DFT results

GePb3C3Sn (Pmm2), -0.75% uniaxial strain along [100]
functional: r²SCAN
unit cell dimension a: 3.759 angstrom
length of lattice vector b: 7.931 angstrom
unit-cell edge length c: 5.538 angstrom
density: 8.537 g/cc
mean distance to the closest neighbouring atom: 2.329 angstrom
minimum first-shell coordination distance d<sub>min</sub> of Sn: 2.236 angstrom

AlBBaF<sub>2</sub>O<sub>3</sub> (P-62c), -1.5% biaxial strain in the (0001) plane
functional: PBEsol
unit cell dimension a: 4.805 angstrom
unit-cell edge length c: 9.464 angstrom
density: 4.582 g/cc
mean distance to the closest neighbouring atom: 1.727 angstrom
minimum first-shell coordination distance d<sub>min</sub> of O: 1.373 angstrom
longest O–X distance (X = first-shell neighbor): 1.373 angstrom
measured: unstrained AlBBaF2O3 (P-62c): a = 4.888, c = 9.403 Å (single crystal, 296 K, single-crystal X-ray diffraction)

Ba<sub>7</sub>Co<sub>4</sub>Ge<sub>9</sub> (Fmm2)
functional: PBE
unit cell dimension a: 10.29 angstrom
length of lattice vector b: 24.59 angstrom
unit-cell edge length c: 8.712 angstrom

6H-carborundum (P6<sub>3</sub>mc), -1% biaxial strain in the (0001) plane
functional: PBEsol
unit cell dimension a: 3.050 angstrom
unit-cell edge length c: 15.15 angstrom
density: 3.274 g/cc
mean distance to the closest neighbouring atom: 1.872 angstrom
minimum first-shell coordination distance d<sub>min</sub> of Si: 1.871 angstrom
longest Si–X distance (X = first-shell neighbor): 1.892 angstrom
measured: unstrained SiC (6H, P63mc): a = 3.07 Å (300 K); unstrained SiC (α (6H), P63mc): density = 3.2 g/cm³

CoFe<sub>2</sub>Ni (P4/mmm), +1% biaxial strain in the (001) plane
functional: PBEsol
unit cell dimension a: 2.898 angstrom
unit-cell edge length c: 5.254 angstrom
density: 8.628 g/cc
mean distance to the closest neighbouring atom: 2.434 angstrom
minimum first-shell coordination distance d<sub>min</sub> of Co: 2.433 angstrom
longest Co–X distance (X = first-shell neighbor): 2.898 angstrom

HfSi<sub>4</sub>Ti<sub>3</sub> (Pm), -2% biaxial strain in the (001) plane
functional: PBEsol
unit cell dimension a: 4.934 angstrom
length of lattice vector b: 3.581 angstrom
unit-cell edge length c: 6.685 angstrom
density: 6.109 g/cc
mean distance to the closest neighbouring atom: 2.461 angstrom
minimum first-shell coordination distance d<sub>min</sub> of Ti: 2.518 angstrom

Rb3NaMg4F12 (Im-3m), +0.75% biaxial strain in the (111) plane
functional: PBE
unit cell dimension a: 8.203 angstrom
density: 3.638 g/cc
mean distance to the closest neighbouring atom: 2.216 angstrom
minimum first-shell coordination distance d<sub>min</sub> of Na: 2.842 angstrom
longest Na–X distance (X = first-shell neighbor): 2.876 angstrom
out-of-plane strain normal to (111): -0.497 %

GaInN<sub>2</sub> (P3m1)
functional: PBEsol
unit cell dimension a: 3.354 angstrom
unit-cell edge length c: 5.501 angstrom
density: 6.587 g/cc
mean distance to the closest neighbouring atom: 1.993 angstrom
minimum first-shell coordination distance d<sub>min</sub> of N: 1.923 angstrom
longest N–X distance (X = first-shell neighbor): 2.171 angstrom

CoMnNiPd (Pmmm), +0.5% biaxial strain in the (001) plane
functional: PBEsol
unit cell dimension a: 3.619 angstrom
length of lattice vector b: 3.634 angstrom
unit-cell edge length c: 3.658 angstrom
density: 9.629 g/cc
mean distance to the closest neighbouring atom: 2.565 angstrom
minimum first-shell coordination distance d<sub>min</sub> of Co: 2.565 angstrom

CuInTb (P-62m), -2.25% biaxial strain in the (0001) plane
functional: PBEsol
unit cell dimension a: 7.188 angstrom
unit-cell edge length c: 4.059 angstrom
density: 9.253 g/cc
mean distance to the closest neighbouring atom: 2.805 angstrom
minimum first-shell coordination distance d<sub>min</sub> of In: 2.715 angstrom
longest In–X distance (X = first-shell neighbor): 3.297 angstrom

YGa4AlN6 (P3m1)
functional: PBE
unit cell dimension a: 3.284 angstrom
unit-cell edge length c: 16.15 angstrom
density: 5.269 g/cc
mean distance to the closest neighbouring atom: 1.980 angstrom

CoMn<sub>2</sub>Ni (Pmmm), at 8 GPa
functional: PBE
unit cell dimension a: 2.468 angstrom
length of lattice vector b: 3.520 angstrom
unit-cell edge length c: 4.939 angstrom
density: 8.803 g/cc
mean distance to the closest neighbouring atom: 2.451 angstrom
minimum first-shell coordination distance d<sub>min</sub> of Ni: 2.468 angstrom

AsBGaSb (R3m)
functional: LDA
unit cell dimension a: 3.269 angstrom
unit-cell edge length c: 24.78 angstrom
density: 6.023 g/cc
mean distance to the closest neighbouring atom: 2.233 angstrom

titanium orthosilicate (TiSiO<sub>4</sub>) (I4<sub>1</sub>md), at 1.5 GPa
functional: PBE
unit cell dimension a: 6.228 angstrom
unit-cell edge length c: 5.747 angstrom
density: 4.170 g/cc
mean distance to the closest neighbouring atom: 1.800 angstrom
minimum first-shell coordination distance d<sub>min</sub> of O: 1.751 angstrom
longest O–X distance (X = first-shell neighbor): 1.979 angstrom

Mn3InC (Pm-3m), spins ferromagnetic
functional: PBEsol
unit cell dimension a: 3.866 angstrom
density: 8.380 g/cc
mean distance to the closest neighbouring atom: 2.093 angstrom
measured: Mn3InC (Pm-3m): a = 3.997 Å (room-temperature powder XRD)

AsGa<sub>4</sub>PSb<sub>2</sub> (P1), +0.75% uniaxial strain along [100]
functional: PBE
unit cell dimension a: 7.297 angstrom
length of lattice vector b: 8.379 angstrom
unit-cell edge length c: 8.385 angstrom
density: 5.003 g/cc
mean distance to the closest neighbouring atom: 2.497 angstrom
minimum first-shell coordination distance d<sub>min</sub> of Ga: 2.410 angstrom

BRe<sub>3</sub> (Cmcm)
functional: PBE
unit cell dimension a: 2.902 angstrom
length of lattice vector b: 9.390 angstrom
unit-cell edge length c: 7.336 angstrom
density: 18.92 g/cc
mean distance to the closest neighbouring atom: 2.234 angstrom
minimum first-shell coordination distance d<sub>min</sub> of Re: 2.219 angstrom
measured: a = 2.89, b = 9.313, c = 7.258 Å (diffraction, on the paper's own axes), density = 19.355 g/cm³ (X-ray)

ferroelectric sodium nitrite, -1% uniaxial strain along [010]
functional: PBE
unit cell dimension a: 3.662 angstrom
length of lattice vector b: 5.420 angstrom
unit-cell edge length c: 5.616 angstrom
density: 2.056 g/cc
mean distance to the closest neighbouring atom: 1.581 angstrom
minimum first-shell coordination distance d<sub>min</sub> of N: 1.273 angstrom
measured: NaNO2 (Imm2): a = 3.518, b = 5.382, c = 5.535 Å (120 K, on the paper's own axes); unstrained NaNO2 (β, Imm2): density = 2.168 g/cm³ (298 K)

GeHgSe<sub>2</sub> (Pmn2<sub>1</sub>), +2.4% biaxial strain in the (001) plane
functional: PBEsol
unit cell dimension a: 4.010 angstrom
length of lattice vector b: 4.669 angstrom
unit-cell edge length c: 10.41 angstrom
density: 7.343 g/cc
mean distance to the closest neighbouring atom: 2.483 angstrom
minimum first-shell coordination distance d<sub>min</sub> of Se: 2.408 angstrom

Cs<sub>2</sub>F<sub>6</sub>HgMn (I4/mmm)
functional: PBE+U
unit cell dimension a: 6.404 angstrom
unit-cell edge length c: 9.039 angstrom

B<sub>4</sub>V<sub>3</sub> (Immm), -0.8% biaxial strain in the (001) plane
functional: PBEsol
unit cell dimension a: 2.942 angstrom
length of lattice vector b: 2.991 angstrom
unit-cell edge length c: 13.19 angstrom
density: 5.614 g/cc
mean distance to the closest neighbouring atom: 1.945 angstrom
minimum first-shell coordination distance d<sub>min</sub> of B: 1.727 angstrom
measured: B4V3 (Immm): a = 2.986, b = 3.03, c = 13.18 Å (diffraction, on the paper's own axes); unstrained B4V3 (orthorhombic, Immm): density = 5.43 g/cm³ (theoretical (X-ray) density)

barium monosilicide (BaSi) (Cmcm), +3% biaxial strain in the (001) plane
functional: PBEsol
unit cell dimension a: 5.130 angstrom
length of lattice vector b: 12.32 angstrom
unit-cell edge length c: 4.042 angstrom
density: 4.301 g/cc
mean distance to the closest neighbouring atom: 2.940 angstrom
minimum first-shell coordination distance d<sub>min</sub> of Ba: 3.414 angstrom
measured: BaSi (Cmcm): a = 5.028, b = 11.929, c = 4.131 Å (diffraction, on the paper's own axes); unstrained BaSi (Cmcm): density = 4.433 g/cm³ (X-ray)

NbRu<sub>3</sub>TaTi (Pmm2), -1.5% biaxial strain in the (001) plane
functional: PBEsol
unit cell dimension a: 3.003 angstrom
length of lattice vector b: 6.003 angstrom
unit-cell edge length c: 9.893 angstrom
density: 11.64 g/cc
mean distance to the closest neighbouring atom: 2.644 angstrom
minimum first-shell coordination distance d<sub>min</sub> of Ta: 2.627 angstrom

MoSe<sub>8</sub>W<sub>3</sub> (Pmm2)
functional: PBE+D3(BJ)
unit cell dimension a: 3.280 angstrom
length of lattice vector b: 12.77 angstrom
unit-cell edge length c: 5.682 angstrom
density: 8.922 g/cc
mean distance to the closest neighbouring atom: 2.533 angstrom
minimum first-shell coordination distance d<sub>min</sub> of Se: 2.530 angstrom